formula	symmetry	case	method	remark	result	lab value
TlI	-	sheet	HSE06@PBE	-	computed bandgap energy 3.3 eV	-
Sb4SeTe5	-	sheet, strained +1% along both in-plane axes	GGA-PBE	without LO-TO splitting	highest optical phonon frequency at Γ 171 1/cm	-
α-LiAlO2	R-3m	-	GGA-PBEsol	-	m_h* (harmonic average over directions) 1.703 m0	-
Ru3Co	Pmm2	-	PET-OMat-S (machine-learned potential)	-	average volume per atom 13 Å^3/atom	-
ZrSiO4	F-43m	-	GGA-PBE	-	ΔH_f -3.0 eV/atom	ZrSiO4 (zircon, I41/amd): formation enthalpy = -2031.5 kJ/mol (298 K)
CdI2-type SnSe2	-	biaxial ε_∥ = +1.2%, (0001) plane	LDA+SOC	doubtful: the gap is so narrow that the bands may be crossed or inverted	computed min. direct gap 0.312 eV	unstrained SnSe2 (CdI2 type, P-3m1): smallest direct gap = 1.62 eV (single crystal, 300 K, forbidden direct transitions, optical absorption edge)
InAlPSb	R3m	-	CHGNet 0.3.0 (machine-learned potential)	doubtful: it relaxed to a cell whose proportions differ from the given one's by over 8%	average volume per atom 26 Å^3/atom	-
TiTa	Cmmm	+1% equibiaxial strain in (010), other strain components zero	r²SCAN	-	N(E_F) 1.739 states/eV per atom; avg. Fermi velocity v_F 3.511 10⁵ m/s; strain energy per atom 3.485 meV atom⁻¹; direction-averaged in-plane stress σ_ip (positive for tension) 3.173 GPa	-
O3-KCrS2	-	-	TASK	-	computed bandgap energy 1.7 eV	-
TiVO4	Pmmm	-0.5% biaxial strain in the (001) plane	CHGNet 0.3.0 (machine-learned potential)	-	average volume per atom 10 Å^3/atom	-
MgAg4Cd2Sn	R-3m	-1.5% uniaxial strain along [0001]	PBE+D3	-	N(E) within ~0.2 eV of E_F 0.269 states/eV per atom	-
ZrSe2	P42/nmc	under 2 GPa	HSE06@PBE	-	computed min. direct gap 1.460 eV	ZrSe2 (P-3m1) at ambient pressure: smallest direct gap = 1.61 eV
1T-PtS2	-	biaxial ε_∥ = -3.6%, (0001) plane	LDA	doubtful: it relaxed to a cell whose proportions differ from the given one's by over 8%; without LO-TO splitting	highest optical phonon frequency at Γ 347 1/cm	PtS2 (P-3m1): highest zone-centre phonon = 343 cm⁻¹ (film, Raman)
SiO2	Ima2	-	GGA-PBEsol	-	lattice parameter along the a axis 9.821 Å; b lattice parameter 8.645 Å; lattice parameter c 5.148 Å; theoretical density 1.826 g/cc; nearest-neighbor distance averaged over all atoms 1.615 Å; shortest O–neighbor distance in the first coordination shell 1.609 Å	SiO2 (amorphous, quartz glass): density = 2210 kg/m³ (293 K)
Ti2SiGe	C2/m	+1% biaxial strain in the (001) plane	r²SCAN	-	N(E) within ~0.2 eV of E_F 0.540 states/eV per atom; strain energy per atom 2.064 meV atom⁻¹; direction-averaged in-plane stress σ_ip (positive for tension) 2.298 GPa	-
Bi2Se2Te	-	sheet, -1.5% biaxial strain in its plane	HSE06@PBE	-	computed bandgap energy 1.7 eV	-